Computed values

- rock-salt KCl (space group Fm-3m): optB86b-vdW bulk modulus B 20 GPa; vs experiment: bulk modulus = 17.5 GPa (295 K)
- cubic GaMo₄S₈: r2SCAN meta-GGA a-axis lattice constant 9.798 Å; vs experiment: a = 9.74 Å (diffraction)